Calculated properties

Within GGA-PBEsol, In2Pd2Co [P3m1] is found to have a density of states N(E) averaged over approximately EF ± 0.2 eV of 0.853 states/eV per atom, a spin polarization P close to the Fermi level of -42.29 % and a largest local magnetic moment (spin contribution) of 1.173 Bohr magnetons. Within r²SCAN-L, TiTa2Mg [P4/mmm] is found to have a density of states N(E) averaged over approximately EF ± 0.2 eV of 1.067 states/eV per atom and a mean Fermi speed of 2.586 10⁵ m/s. Hg4CdSe4Te [I-4m2] was studied in MACE-MPA-0 (machine-learned potential) (remark: without LO-TO splitting), where its highest phonon wavenumber at q = 0 (without LO–TO splitting) equals 159 cm-1. AgGeP [R3m] was studied in PET-OMAD-S (machine-learned potential), where its C44 equals 0.63 GPa and its Hill-averaged Poisson ratio equals 0.386. Within HSE, Sr2Au [Pnnm] is found to have a cell volume per atom of 43 Å³ per atom. AgAl2S3I [Cm] (on the lattice of AgGa2S3I) was studied in HSE (remark: without LO-TO splitting), where its highest phonon wavenumber at q = 0 (without LO–TO splitting) equals 462 cm-1. GaCuSeTe [I212121] was studied in SevenNet-l3i5 (machine-learned potential), where its cell volume per atom equals 25 Å³ per atom. Within HSE06+D3(BJ), alpha-Bi2SeO5 [Aem2] (-0.8% biaxial strain in the (100) plane) is found to have a calculated Eg (direct) of 4.099 eV. Within GGA-PBEsol, InGa3Sb4 [P-4m2] is found to have a C44 of 32.68 GPa, a Hill-averaged Poisson ratio of 0.274, a Vickers hardness HV from an empirical formula of 3.912 GPa, a polycrystalline longitudinal elastic wave velocity vl of 3.852 km s⁻¹, a shear sound speed (polycrystalline) of 2.150 km s⁻¹ and a Debye temperature derived from elastic moduli of 229.3 K. Within HISS+SOC, PbCs2Cl6 [P-3m1] is found to have an incompressibility of 8 GPa. SnSSe [P-3m1] was studied in HSE06+D3(BJ) (remark: without LO-TO splitting), where its highest phonon wavenumber at q = 0 (without LO–TO splitting) equals 348 cm-1. ZrIn2N2 [R-3m] was studied in DFT-LDA, where its calculated Eg (direct) equals 0.286 eV. HgAg2GeS4 [I-42m] was studied in sX-LDA, where its calculated band-gap energy equals 1.1 eV. ZnCoAuHf [F-43m] was studied in r²SCAN (remark: not the ground state), where its lowest optical phonon frequency at Γ (imaginary shown as negative) equals 134.8 cm-1. Within HSE, TlAsF6 [R-3] (-3% biaxial strain in the (11-20) plane) is found to have a calculated band-gap energy of 6.0 eV. Within GGA-PBEsol, Nb2Ta2Hf [C2/m] is found to have a cell volume per atom of 18 Å³ per atom. Measurements on Mg2GeO4 (Fd-3m) find a highest zone-centre phonon of 777 cm⁻¹ (powder, Raman). Within r²SCAN, Mg2GeO4 [Imma] (remark: without LO-TO splitting) is found to have a highest phonon wavenumber at q = 0 (without LO–TO splitting) of 713 cm-1. Within GGA-PBEsol, cubic perovskite MgCsCl3 is found to have an incompressibility of 36 GPa. Lu2S2Se [Immm] was studied in PET-MAD-S 1.6 (machine-learned potential), where its lowest optical phonon frequency at Γ (imaginary shown as negative) equals 55.12 cm-1. Within HISS, GaW2C [R3m] is found to have a calculated band-gap energy of 0.0 eV. La2RbCsO4 [P-6m2] was studied in MS-PBEl, where its electron effective mass equals 0.65 m_0. ZnCu2SiSSe3 [Cm] (+0.8% biaxial strain in the (001) plane) was studied in DFT-LDA, where its calculated Eg (direct) equals 0.549 eV. In the lab, TaAs (NbAs type, I41md) at ambient pressure shows a = 3.437, c = 11.656 Å. TaAs [I41md] (at 12 GPa) was studied in GGA-PBEsol, where its a equals 3.383 Å, its cell length c equals 11.29 Å, its mass density equals 13.16 g cm⁻³, its average nearest-neighbor distance equals 2.550 Å, its minimum first-shell coordination distance d_min of Ta equals 2.550 Å and its first-shell Ta bond distance (max.) equals 2.561 Å. Within GW (G₀W₀@HSE06), Pb2GeSe2Te [P3m1] (on the lattice of Pb2SnSe2Te) is found to have a calculated Eg (direct) of 1.227 eV. Within GGA-PBEsol, NaIn2ClBr2 [I4/mmm] (remark: without LO-TO splitting) is found to have a highest phonon wavenumber at q = 0 (without LO–TO splitting) of 208 cm-1. Within EAM (force field), Co5AlTa2 [C222] is found to have an incompressibility of 189 GPa. MoAs [P-6m2] was studied in HSE, where its calculated band-gap energy equals 0.0 eV. PdBaGe3 [I4mm] (-3% uniaxial strain along [110]) was studied in MS0, where its density of states N(E) averaged over approximately EF ± 0.2 eV equals 0.362 states/eV per atom, its strain energy Es equals 5.158 meV per atom and its axial stress under uniaxial loading (tensile positive) equals -3.110 GPa. SnGeSeTe [Pmc21] was studied in r²SCAN+rVV10, where its incompressibility equals 26 GPa. Within HSE, GaIn5As6 [P31m] (remark: doubtful: it includes the strain energy of another functional's geometry) is found to have an energy relative to the composition-weighted average of InAs and GaAs in their P63mc forms of 7.042 meV per atom. Zn2P [Fm-3m] was studied in PET-OMat-S (machine-learned potential), where its lowest optical phonon frequency at Γ (imaginary shown as negative) equals 127.2 cm-1. Within GGA-PBEsol, MgTiN2 [R-3m] is found to have a calculated Eg (direct) of 1.435 eV.